an optimally tuned hybrid with spin-orbit coupling run on ordered Rb0.75Na0.25MgH3 (space group No. 229) finished: calculated VBM–CBM gap = 4.8 eV
DFT-HSE06 run on RbIn(OH)4 (space group No. 82) finished: calculated VBM–CBM gap = 4.8 eV
evGW0 run on ScAlO3 (space group P63/mmc) finished: calculated VBM–CBM gap = 7.5 eV
DD-r²SCANH with spin-orbit coupling run on CsCuO (space group Cmcm) finished: calculated VBM–CBM gap = 3.0 eV
DFT-HSE06 run on BiSF (space group R-3m) finished: calculated VBM–CBM gap = 1.9 eV
DFT-r2SCAN run on Na2ZnO2 (space group No. 72) finished: calculated VBM–CBM gap = 2.0 eV
DFT-HSE06 run on Li2CdCl4 (space group No. 74) finished: calculated VBM–CBM gap = 5.2 eV
HSE06+D3 run on NbBrCl (space group F-43m) finished: calculated VBM–CBM gap = 2.4 eV
r²SCAN+rVV10 run on TlI2 (space group P-3m1) finished: calculated VBM–CBM gap = 0.0 eV
BEEF-vdW run on LiCuTa2S4 (space group No. 166) finished: calculated VBM–CBM gap = 0.2 eV
DFT-HSE06 run on CaMg2N2 (space group No. 164) finished: calculated VBM–CBM gap = 3.3 eV; vs measured: band gap = 3.2 eV (trigonal P-3m1, powder, 300 K, diffuse reflectance)
DFT-r2SCAN run on RbBa2PdH5 (space group No. 140) finished: calculated VBM–CBM gap = 1.4 eV
DFT-r2SCAN run on Re2C (space group No. 194) finished: calculated VBM–CBM gap = 0.0 eV
DD-RSH-CAM with spin-orbit coupling run on CsICl2 (space group R-3m) finished: calculated VBM–CBM gap = 4.6 eV